Simulation summary

Formula; Space group; Case; Functional; Remark; Result; expt.
CdAs2 (cadmium diarsenide); I4122; -; DFT (r2SCAN); -; volume 25.5 Å³ per atom; -
Sc4Au3; R-3m; -; DFT (PBEsol); -; "elastic constant C33 129.8 GPa; elastic constant C44 27.86 GPa; Poisson's ratio (Hill average) 0.369; longitudinal speed of sound in a polycrystal 3.815 km/s; transverse speed of sound in a polycrystal 1.736 km/s; elastic Debye temperature 212.0 K"; -
AlMo4; I4/m; -; hybrid DFT (HSE06); -; bulk modulus 245 GPa; -
CaBiSe3; C2/m; -; PET-OMAD-S (machine-learned potential); -; lowest optical phonon at the zone centre (negative if imaginary) 14.52 cm⁻¹; -
Cd2Hg2ZnSe5; Cm; +1.5% biaxial strain in the (001) plane, other dimensions held; DFT (LDA); -; "energy relative to the unstrained cell 4.839 meV/atom; mean in-plane stress, positive in tension 1.864 GPa"; -
ordered SnS1.5Se0.5; P-1; biaxially strained by +1.6% in the (100) plane; CHGNet 0.3.0+D3(BJ) (machine-learned potential); without LO-TO splitting; highest zone-center phonon frequency 271 cm⁻¹; -
Au4In7Pd; P-43m; -; DFT (PBEsol); -; density of states within about 0.4 eV of the Fermi level 0.411 states/eV per atom; -
CaGeTe2; R-3m; -; r2SCAN0; -; calculated smallest direct gap 2.863 eV; -
Ru2CoAl3; Cmmm; -; DFT (LDA); -; density of states within about 0.2 eV of the Fermi level 0.745 states/eV per atom; -
YInAl2N4; I-4; -; DD-r2SCANH; -; calculated smallest direct gap 3.723 eV; -
ZrOHI; R-3m; -; r2SCAN+D3(BJ)-ATM; -; volume 16.0 Å³ per atom; -
B19 WIr; -; biaxially strained by -0.8% in the (001) plane; hybrid DFT (HSE06); -; "density of states within about 0.2 eV of the Fermi level 0.489 states/eV per atom; mean Fermi velocity 6.521 10⁵ m/s; energy relative to the unstrained cell 5.112 meV/atom; mean in-plane stress, positive in tension -6.866 GPa"; -
Sc3Zn2Ga; P-3m1; biaxially strained by -1.6% in the (0001) plane; DFT (r2SCAN); -; "density of states within about 0.2 eV of the Fermi level 0.670 states/eV per atom; energy relative to the unstrained cell 6.516 meV/atom; mean in-plane stress, positive in tension -3.595 GPa"; -
27R-carborundum; -; +3% [1-100] uniaxial strain, lateral dimensions fixed; mBJ; -; calculated band gap 2.78 eV; unstrained SiC (2H, P63mc): band gap 3.3 eV (298 K, indirect, approximate)
Ba3NiO4; R-3c; [11-20] axis strained uniaxially by +1.2%; hybrid DFT (HSE06); -; volume 18.5 Å³ per atom; -
nickel(II) orthosilicate spinel; -; biaxially strained by -1.5% in the (111) plane; PET-OMat-S (machine-learned potential); -; "energy relative to the unstrained cell 5.110 meV/atom; mean in-plane stress, positive in tension -5.732 GPa"; -
Cu2HfS3; P21/m; -; PET-OMat-S (machine-learned potential); -; volume 19.1 Å³ per atom; -
IrAlO4; I41md; -; SevenNet-l3i5 (machine-learned potential); -; formation energy -1.65 eV per atom; -
Ag2HgGeSe2Te2; Fmm2; -; SG4; -; formation energy -0.08 eV per atom; -
LaBiO2Cl2; P4mm; -; hybrid DFT (HSE06); -; calculated smallest direct gap 3.885 eV; -
ScMo2B6; P6/mmm; -; PET-OMat-S (machine-learned potential); -; "shear modulus (Hill average) 172.1 GPa; Young's modulus (Hill average) 418.7 GPa; elastic constant C11 511.7 GPa; elastic constant C12 70.79 GPa; elastic constant C13 182.3 GPa; elastic constant C33 330.5 GPa"; -
Ba2ZrTaO6; P4/mmm; -; DFT (r2SCAN); -; "lattice constant a 5.869 Å; lattice constant c 4.147 Å; density 7.472 g/cm³; mean distance to the nearest neighbour 2.218 Å"; -
TiZrInGa; P4mm; -; DFT (PBEsol); -; formation energy -0.42 eV per atom; -
Nb (niobium metal); Fd-3m; -; DFT (r2SCAN); -; volume 18.7 Å³ per atom; Nb (Im-3m): volume 18.56 Å³/atom (diffraction)
Ir2Co4AlGa5; I4/mmm; -; DFT (r2SCAN); -; "lattice constant a 4.122 Å; lattice constant c 17.48 Å; density 11.14 g/cm³; mean distance to the nearest neighbour 2.495 Å"; -
K2TaNbO6; Imm2; +2% biaxial (010) strain at constant perpendicular cell length; DFT (PBEsol); without LO-TO splitting; highest zone-center phonon frequency 870 cm⁻¹; -
CaMgTl2BrCl5; P1; -; DFT (LDA); doubtful; volume 25.3 Å³ per atom; -
AuPdIn; C2/m; -; AM05; -; density of states within about 0.2 eV of the Fermi level 0.382 states/eV per atom; -
Zr4VWN6; C2/m; -; DFT (r2SCAN); not the ground state; "density 8.343 g/cm³; mean distance to the nearest neighbour 2.215 Å; lattice constant a 5.510 Å; lattice constant b 9.507 Å; lattice constant c 5.514 Å; β of the conventional cell 109.6 °"; -
Na2AgPO4; I-42m; -; v2-sregTM; -; hole mass (harmonic mean over directions) 1.727 m_e; -
ordered Ga0.2Al0.8N; I4/m; -; DFT (LDA); doubtful: it includes the strain energy of another functional's geometry; formation energy -1.32 eV per atom; -
CaZnAsH; R-3m; -; PET-MAD-S 1.6 (machine-learned potential); -; volume 17.8 Å³ per atom; -